HSE06 run on ScAl₂N₃ (I4̄m2, #119), -0.75% uniaxial strain along [100] finished: calculated lowest direct band-gap energy E_dir = 3.598 eV
revM06 run on Sr4Ti3O10 (I4/mmm), +1.6% biaxial strain in the (110) plane finished: calculated lowest direct band-gap energy E_dir = 5.645 eV
HSE06 run on GaZrCN (R3m, #160) finished: calculated lowest direct band-gap energy E_dir = 2.761 eV
PBE0 run on wurtzite InSb, +0.75% uniaxial strain along [0001] finished: calculated lowest direct band-gap energy E_dir = 0.913 eV, energy difference ΔE with respect to the unstrained lattice = 0.028 meV/atom, axial stress under uniaxial loading (tensile positive) = 0.629 GPa; vs lab value: unstrained InSb (F-43m): band gap 0.16 eV
PBE0 run on In₃GaPAs₃ (P3m1, #156) finished: calculated lowest direct band-gap energy E_dir = 1.106 eV
HSE06 run on CsMgZn₃As₃ (Pmm2, #25) finished: calculated lowest direct band-gap energy E_dir = 1.051 eV
HISS run on ordered Sn₀.₅Ge₀.₂₅Si₀.₂₅ (C2, #5) (remark: doubtful) finished: calculated lowest direct band-gap energy E_dir = 1.035 eV
r2SCAN0 run on AlSiTe3 (C2/m), +1% biaxial strain in the (001) plane finished: calculated lowest direct band-gap energy E_dir = 2.641 eV